GeSiO4 in P2 was studied in MACE-MPA-0+D3(BJ) (machine-learned potential), where its ΔH_f equals -2.4 eV atom⁻¹.
TiTaC2 in R-3m was studied in MACE-MPA-0 (machine-learned potential), where its ΔH_f equals -0.8 eV atom⁻¹.
Si7C in R3 was studied in SCAN (remark: doubtful: it includes the strain energy of another functional's geometry), where its ΔH_f equals 0.3 eV atom⁻¹.
LiAgBi2I8 in C2/m was studied in GGA-PBE, where its ΔH_f equals -0.7 eV atom⁻¹.
ZrNiSi2 in Pmn2_1 was studied in GGA-PBE (remark: doubtful: it includes the strain energy of another functional's geometry), where its ΔH_f equals -0.6 eV atom⁻¹.
Within GGA-PBEsol, LiS in P6_3/mmc is found to have a ΔH_f of -1.0 eV atom⁻¹.
Ag3PS4 in Pmn21 was studied in LAK (remark: doubtful: it includes the strain energy of another functional's geometry), where its ΔH_f equals -0.4 eV atom⁻¹.
M-YTaO4 in C2/c was studied in DFT-LDA (remark: doubtful: it includes the strain energy of another functional's geometry), where its ΔH_f equals -3.7 eV atom⁻¹. As measured, it has a formation enthalpy of -2067 kJ/mol (powder, 298 K, oxide melt solution calorimetry).